First-principles data

At the PET-OMat-S (machine-learned potential) level, Ta2WRh (Fm-3m) (remark: without LO-TO splitting) shows a highest Γ-point phonon frequency of 181 cm^-1. According to HISS, V5Si (Cmmm, #65) (at 1.5 GPa) has a volume of 13 A^3/atom. According to DFT (r2SCAN), LaNi2P2 (I4/mmm, #139) (+1% biaxial strain in the (001) plane) has a ρ(300 K) of 33 μΩ·cm. Experimentally, unstrained LaNi2P2 (I4/mmm) has a resistivity of 152 μΩ cm (polycrystal, 300 K, four-probe ac). At the DFT (r2SCAN) level, LaCu2Ga3 (P6/mmm) (+1.6% biaxial strain in the (10-10) plane) shows a volume of 18 A^3/atom. According to PBE0, SrCuTeF (P4/nmm, #129) has a computed Eg^dir of 3.261 eV. According to hybrid DFT (HSE06), Ti4CO (P2/m, #10) has a volume of 12 A^3/atom. At the hybrid DFT (HSE06) level, open-framework Si (Si24) (Cmcm, #63) (-1.6% uniaxial strain along [010]) (remark: without LO-TO splitting) shows a highest Γ-point phonon frequency of 557 cm^-1. Experiment gives unstrained Si (Fd-3m) a highest zone-centre phonon of 520 cm⁻¹ (Raman scattering). At the DFT (r2SCAN) level, BeCd3S3Se (P3m1) (at 1 GPa) (remark: without LO-TO splitting) shows a highest Γ-point phonon frequency of 546 cm^-1. At the CHGNet 0.3.0 (machine-learned potential) level, Hf2ZrTiO8 (Cmm2, #35) (+1.2% biaxial strain in the (001) plane) shows a volume of 13 A^3/atom. At the DFT (r2SCAN) level, Au4AgIn (C2/m) shows a θD from elastic constants of 144.9 K. According to DFT-PBEsol, AgAlGeO4 (I-4) has a K0 of 76 GPa. According to DFT (r2SCAN), Ce3CrN (Pm-3m, #221) (remark: doubtful) has a vL (polycrystal) of 3.185 km s⁻¹, a speed of sound (shear waves, polycrystal) of 2.069 km s⁻¹ and a θD from elastic constants of 233.4 K.